Calculated properties

* lithium metatantalate [Pnma]: r2SCAN incompressibility 88 GPa [measured: LiTaO3 (R3c): bulk modulus 125.9 GPa (single crystal, 298 K, constant E, Reuss value from measured single-crystal elastic constants)]
* Ca₂Pd₆Sb(100) surface [Fm-3m]: r2SCAN γ_surf 1.1 J/m²
* Ba₂Ga₃Ge(11-24) surface [P-6m2]: r2SCAN+rVV10 work function φ 3.1 eV
* TaVNi(010) surface [Amm2], no spin: r2SCAN γ_surf 2.9 J/m²
* Mn₂Al₂As(201) surface [C2/m]: r2SCAN γ_surf 1.1 J/m²
* γ-YDS: an estimate of Ce³⁺'s light (PBEsol ΔSCF and a learned potential's force constants, scaled to measurement) estimated Ce³⁺ 5d→4f emission energy 3.43 eV
* Ca₂₆Pb(O₂)₂₇ [I4/mmm]: r2SCAN ΔHf -2.0 eV/atom
* Ti₃PdZn₂ [P4mm]: r2SCAN mass density 6.82 g cm⁻³, energy above the lowest-energy combination of other phases 25 meV atom⁻¹, cohesive energy Ec 3.86 eV/atom, Fermi-level density of states 0.52 per eV per atom